DFT results

Q: What does r2SCAN+U give for tetragonal RbNiF4 (space group No. 123)?
A: The density is 4.17 g/cm³.

Measurements on BaAl2O4 (P63) find an optical gap of 6.5 eV (roughly, at 10 K, by ultraviolet excitation spectroscopy, on a powder).
Task: estimate the r2SCAN result for orthorhombic barium aluminum oxide (space group No. 19).
Answer: calculated band gap 4.69 eV

Task: estimate the r2SCAN+rVV10 result for V2OSe2 (space group I4/mmm).
Answer: shear modulus 37 GPa and Young's modulus 88 GPa

Q: What does r2SCAN give for tetragonal EuRhPd (space group No. 91)?
A: The bulk modulus is 119 GPa.

Task: estimate the r2SCAN result for tetragonal Ti2MnAu2 (space group No. 139).
Answer: cohesive energy 4.22 eV/atom

Q: What does r2SCAN give for rhombohedral FeCo3Pt (space group No. 160)?
A: The energy of formation is -0.11 eV/atom.

Q: What does r2SCAN give for orthorhombic CaBiF7 (space group No. 18)?
A: The calculated least direct gap is 3.08 eV.

Experiment gives NaBrO3 (P213) an optical gap of 4.85 eV (single crystal, fundamental absorption, indirect transitions, optical absorption).
Task: estimate the PBE result for NaBrO3 (space group P213).
Answer: calculated band gap 4.57 eV

Task: estimate the r2SCANh result for Th2(CN2)N2 (space group P-3m1).
Answer: calculated least direct gap 3.08 eV and density 7.72 g/cm³

Q: What does a test of r2SCAN+U's magnetic order (no splitting calculated) give for SrCrF4 (space group I4/mcm)?
A: The mean altermagnetic splitting in HSE06 is 0.000 eV.

Task: estimate the r2SCAN+rVV10 result for tetragonal TiCuGaAs (space group No. 129).
Answer: energy of formation -0.36 eV/atom

Q: What does a Pourbaix diagram (r2SCAN, with tabulated energies of ions and oxides) give for rhombohedral Pt5SbTe4 (space group No. 160)?
A: The share of its atoms other than O and H that dissolve or leave as gas at pH 1 and 0.8 V is 40 %, the volume of the solids with oxygen that it turns into at pH 1 and 0.8 V, over its own is 0.2 and the driving force to decompose in water at pH 1 and 0.8 V is 0.47 eV per atom.